Calculated properties

In the lab, unstrained HfN (Fm-3m) shows a density of 13840 kg/m³, or 13.84 g/cm³. At the PBE level, hafnium(III) nitride (space group P63/mmc) (ε_[0001] = +0.8%, uniaxial) shows a lattice constant a of 3.145 angstrom, a lattice parameter c of 5.483 angstrom, a crystal density of 13.61 g cm⁻³, an average nearest-neighbor distance of 2.275 angstrom, a minimum first-shell distance around Hf of 2.275 angstrom and a first-shell Hf bond distance (max.) of 2.275 angstrom.
At the r2SCAN level, ScTaO4 (space group Pc) shows a lattice constant a of 5.037 angstrom, a length of lattice vector b of 5.083 angstrom, a lattice parameter c of 5.180 angstrom, a crystal density of 7.351 g cm⁻³, an average nearest-neighbor distance of 1.996 angstrom and a conventional unit-cell parameter β of 99.04 deg.
At the PBEsol level, Ba4Ti3O10 (space group Cmce) (ε_[010] = -0.75%, uniaxial) shows a lattice constant a of 5.648 angstrom, a length of lattice vector b of 5.609 angstrom, a lattice parameter c of 29.22 angstrom, a crystal density of 6.121 g cm⁻³, an average nearest-neighbor distance of 2.138 angstrom and a minimum first-shell distance around Ba of 2.726 angstrom.
At the rev-vdW-DF2 level, GeSnS2 (space group P4mm) (at 2 GPa) shows a lattice constant a of 4.709 angstrom, a lattice parameter c of 3.948 angstrom, a crystal density of 4.846 g cm⁻³, an average nearest-neighbor distance of 2.600 angstrom, a minimum first-shell distance around S of 2.560 angstrom and a first-shell S bond distance (max.) of 2.719 angstrom.
At the PBE+U level, GdLaSiP9 (space group P21/m) shows a lattice constant a of 5.519 angstrom, a length of lattice vector b of 9.736 angstrom, a lattice parameter c of 9.845 angstrom and a conventional unit-cell parameter β of 104.8 deg.
According to PBE+D3(BJ), TaSn2Se6 (space group P-3m1) (+3% biaxial strain in the (0001) plane) has a lattice constant a of 3.820 angstrom, a lattice parameter c of 17.79 angstrom, a crystal density of 6.589 g cm⁻³, an average nearest-neighbor distance of 2.707 angstrom, a minimum first-shell distance around Se of 2.669 angstrom and a first-shell Se bond distance (max.) of 2.726 angstrom.
At the PBE level, ZrSiC2 (space group P63mc) shows a lattice constant a of 3.313 angstrom, a lattice parameter c of 11.30 angstrom, a crystal density of 4.429 g cm⁻³, an average nearest-neighbor distance of 1.983 angstrom, a minimum first-shell distance around Si of 1.906 angstrom and a first-shell Si bond distance (max.) of 1.995 angstrom.
At the LDA level, PtNi6CuAl8 (space group Pmmm) shows a lattice constant a of 2.875 angstrom, a length of lattice vector b of 5.673 angstrom, a lattice parameter c of 11.68 angstrom, a crystal density of 7.207 g cm⁻³ and an average nearest-neighbor distance of 2.470 angstrom.
Experimentally, HfO2 (P21/c) has a = 5.117, b = 5.175, c = 5.291 Å (on the paper's own axes). Experimentally, unstrained HfO2 (monoclinic, baddeleyite type, P21/c) has a density of 10.108 g/cm³ (298 K, X-ray density). At the PBEsol level, baddeleyite-type hafnium(IV) oxide ((001) plane strained biaxially by -1.2%) shows a lattice constant a of 5.017 angstrom, a length of lattice vector b of 5.095 angstrom, a lattice parameter c of 5.301 angstrom, a crystal density of 10.46 g cm⁻³, an average nearest-neighbor distance of 2.048 angstrom and a minimum first-shell distance around O of 2.014 angstrom.
At the PBEsol level, In2Al2PAs3 (space group Cm) (-0.8% uniaxial strain along [010]) shows a lattice constant a of 13.69 angstrom, a length of lattice vector b of 4.078 angstrom, a lattice parameter c of 7.154 angstrom, a crystal density of 4.553 g cm⁻³, an average nearest-neighbor distance of 2.465 angstrom and a minimum first-shell distance around P of 2.409 angstrom.
According to PBE, ordered Cd0.2Zn0.8Te (space group I-4m2) ((001) plane strained biaxially by +0.5%) has a lattice constant a of 4.453 angstrom, a lattice parameter c of 31.21 angstrom, a crystal density of 5.431 g cm⁻³, an average nearest-neighbor distance of 2.704 angstrom, a minimum first-shell distance around Te of 2.685 angstrom and a first-shell Te bond distance (max.) of 2.840 angstrom.
According to PBE, Ga5P4As (space group R3m) has a lattice constant a of 3.927 angstrom, a lattice parameter c of 48.09 angstrom, a crystal density of 4.246 g cm⁻³ and an average nearest-neighbor distance of 2.391 angstrom.